Calculated properties

ordered AgIn0.0625Ga0.4375Al0.5S2 [I-4] by r²SCANh -> theoretical electronic band gap 2.67 eV
LiInO2 [I41/amd] by DFT (r2SCAN) -> theoretical electronic band gap 2.55 eV; vs experiment: band gap 4.0 eV (tetragonal, powder, UV-vis diffuse reflectance)
Ba2ZnAs2 [Ibam] by DFT (PBEsol) -> theoretical electronic band gap 0.57 eV
spinel Lu2CdSe4 by DFT (r2SCAN) -> bulk modulus 61 GPa
Y3C2 [P-3m1] by DFT (r2SCAN) -> crystallographic density Dx 4.54 g/cm3, energy above the lowest-energy combination of other phases 11 meV/atom, cohesive energy of the solid 5.95 eV atom⁻¹, electronic density of states at the Fermi level N(EF) 0.33 per eV per atom
BaSrMgTeO6 [F-43m] by hybrid DFT (HSE06) -> static εr 18.7
α-manganese(II) molybdate [C2/m], element: O by r²SCAN+U -> O vacancy formation energy E_vac at the surface 4.48 eV
ZrCuSiP [P4/nmm], (1 0 2)-oriented surface by DFT (r2SCAN) -> surface energy 1.53 J/m^2
In31PTe32S16 [Cm] by HSEsol -> mean atomic volume 32.2 A^3/atom
Y3In [P63/mmc], temperature: 300 by Boltzmann equation in PET-OMat, on a structure that the potential relaxed and DFT didn't (remark: without scattering by electrons or spins; metallic, and in good metals electrons carry most of the heat; the lattice part leaves out scattering by electrons, so may be too high) -> average lattice thermal conductivity at room temperature from the Boltzmann transport equation with a machine-learned potential 1.26 W/(m K), lattice thermal conductivity along the most conductive direction at room temperature from the Boltzmann transport equation with a machine-learned potential 1.53 W/(m K), lattice contribution to the thermal conductivity at room temperature, minimized over direction (Boltzmann equation, ML interatomic potential) 1.12 W/(m K), anisotropy factor κ_lat(max)/κ_lat(min) at room temperature from the BTE with MLIP force constants 1.37, average isotopically pure lattice thermal conductivity at room temperature (BTE, machine-learning potential) 1.26 W/(m K), κph(300 K) along a from Boltzmann transport with a machine-learned force field 1.12 W/(m K)
RbClF [P4/mmm] by hybrid DFT (HSE06) -> theoretical minimum vertical gap between the valence and conduction bands 4.07 eV
InGeSb [P-3m1] by r²SCAN+rVV10 -> mean atomic volume 30.8 A^3/atom
La2Zr2O7 (lanthanum zirconium oxide) [Fd-3m] by DFT (r2SCAN) -> separation between the self-trapped electron level and the bottom of the conduction band 2.16 eV, electron self-trapping energy 0.85 eV, depth of the self-trapped electron level on Zr 2.16 eV
Cu2HgSnS4 [I-42m] by r²SCAN+rVV10 -> net magnetization 0.00 Bohr magnetons per atom
CaHf3N4 [R-3m], (01-18)-oriented surface by DFT (r2SCAN) (remark: on (01−18), O next to Hf, H to Hf and N) -> r2SCAN activation energy for dissociation of adsorbed H2O 0.13 eV, r2SCAN TS energy for H2O dissociation relative to the gas-phase molecule and clean surface -0.619 eV
InAsSe [Pm] by hybrid DFT (HSE06) -> theoretical electronic band gap 1.49 eV
Hf8Zr7WO32 [P1] by DFT (r2SCAN) (remark: the magnetic order is undecided) -> maximum atomic magnetic moment μ_max 0.91 μ_B, saturation magnetization 0.04 T, lowest energy among non-FM spin configurations, referenced to FM 0.0 meV per magnetic atom
ScHf2B6 [P6/mmm] by DFT (r2SCAN) -> formation energy per atom -1.03 eV atom⁻¹
Ag2ZnSiS4 [Pc] by the study of doping limits (r²SCAN+rVV10, against HSE06's band edges) -> n-type doping limit below the conduction band minimum 1.241 eV, p-type pinning level E_pin − E_VBM 0.33 eV
RaPd2Sb [Pnma] by DFT (r2SCAN) -> net magnetization 0.00 Bohr magnetons per atom
Ba2CoO4 [P21/c] by DFT (r2SCAN) -> crystallographic density Dx 5.57 g/cm3, energy above the lowest-energy combination of other phases -12 meV/atom, cohesive energy of the solid 5.17 eV atom⁻¹
ErTiGe [P4/nmm] by DFT (r2SCAN) -> formation energy per atom -0.81 eV atom⁻¹
TaW [Cmmm], Cl at an interstitial site (Cl(i)) by DFT (r2SCAN) -> interstitial chlorine binding energy -4.02 eV, relaxation volume of one Cl interstitial 19.0 Å³, ΔM_tot of the cell on adding one Cl atom 0.00 μ_B
Sc2TiPt3 [Immm] by DFT (PBEsol) -> net magnetization 0.00 Bohr magnetons per atom